Compound, Space group, Case, Theory, Work function [eV], lab value
rhombohedral TaS₂, No. 166, "sheet, 2 layers", DFT (PBE), 5.16, TaS2 (P63/mmc): work function = 5.6 eV
hcp Re (112̄0) surface, -, 9.6 Å film, DFT (PBE), 4.48, "work function = 5.08 eV (single crystal, (11-20) face, clean surface, field emission)"
PtPd, -, "(101) film, about 14 Å thick ({111} on the underlying cubic axes)", DFT (PBEsol), 5.60, -
orthorhombic CoPtSi₂ (010) surface, No. 26, 5.9 Å film, DFT (PBEsol), 4.80, -